Computed values

We ran r2SCAN+U on tetragonal ZnV<sub>7</sub>O<sub>16</sub> [P-4] (remark: the magnetic order is undecided) and found that its maximum atomic magnetic moment μ<sub>max</sub> is 0.83 Bohr magnetons, its saturation magnetic polarisation J<sub>s</sub> is 0.18 T and its min(E<sub>non</sub>-FM) − E<sub>FM</sub> is 0.0 meV per magnetic atom.
We ran r2SCAN+U on CoSi2O6 [C2] and found that its maximum atomic magnetic moment μ<sub>max</sub> is 3.08 Bohr magnetons, its saturation magnetic polarisation J<sub>s</sub> is 0.00 T and its min(E<sub>non</sub>-FM) − E<sub>FM</sub> is -14.3 meV per magnetic atom.
We ran r2SCAN on K3W5O15 [P4/mbm] and found that its maximum atomic magnetic moment μ<sub>max</sub> is 0.04 Bohr magnetons, its saturation magnetic polarisation J<sub>s</sub> is 0.01 T and its absolute value of the spin polarization at E<sub>F</sub> is 18 %.
When FeRh (CsCl type, Pm-3m) is measured, the ordered moment is 3.3 μB (for Fe, antiferromagnetic phase, neutron diffraction). When FeRh (CsCl-type, Pm-3m) is measured, the saturation moment per atom is 1.85 μB (polycrystal, 52.0 at.% Rh; high-temperature ferromagnetic phase, extrapolated to 0 K, magnetization). We ran r2SCAN on tetragonal iron rhodium [P4/nmm] and found that its maximum atomic magnetic moment μ<sub>max</sub> is 3.45 Bohr magnetons, its saturation magnetic polarisation J<sub>s</sub> is 1.88 T, its absolute value of the spin polarization at E<sub>F</sub> is 64 % and its min(E<sub>non</sub>-FM) − E<sub>FM</sub> is 28.2 meV per magnetic atom.
When La2NiO4 (Cmce) is measured, the ordered moment is 1.7 μB (for Ni, roughly, by neutron diffraction). We ran r2SCAN+U+rVV10 on LTO La<sub>2</sub>NiO<sub>4</sub> and found that its maximum atomic magnetic moment μ<sub>max</sub> is 1.60 Bohr magnetons, its saturation magnetic polarisation J<sub>s</sub> is 0.00 T and its min(E<sub>non</sub>-FM) − E<sub>FM</sub> is -126 meV per magnetic atom.
We ran r2SCAN+rVV10 on rhombohedral Ag<sub>3</sub>Br<sub>4</sub> [R-3m] (remark: the magnetic order is undecided) and found that its maximum atomic magnetic moment μ<sub>max</sub> is 0.13 Bohr magnetons, its saturation magnetic polarisation J<sub>s</sub> is 0.05 T, its absolute value of the spin polarization at E<sub>F</sub> is 37 % and its min(E<sub>non</sub>-FM) − E<sub>FM</sub> is 1 meV per magnetic atom.
We ran r2SCAN on cubic cobalt mononitride [F-43m] and found that its maximum atomic magnetic moment μ<sub>max</sub> is 1.12 Bohr magnetons, its saturation magnetic polarisation J<sub>s</sub> is 0.00 T, its absolute value of the spin polarization at E<sub>F</sub> is 0.00 % and its min(E<sub>non</sub>-FM) − E<sub>FM</sub> is -28.5 meV per magnetic atom.
When tetragonal Mn<sub>2</sub>FeOs<sub>2</sub>Ir [P4/mmm] is calculated with r2SCAN, the maximum atomic magnetic moment μ<sub>max</sub> is 3.28 Bohr magnetons, the saturation magnetic polarisation J<sub>s</sub> is 0.00 T, the absolute value of the spin polarization at E<sub>F</sub> is 0.00 % and the min(E<sub>non</sub>-FM) − E<sub>FM</sub> is -125 meV per magnetic atom.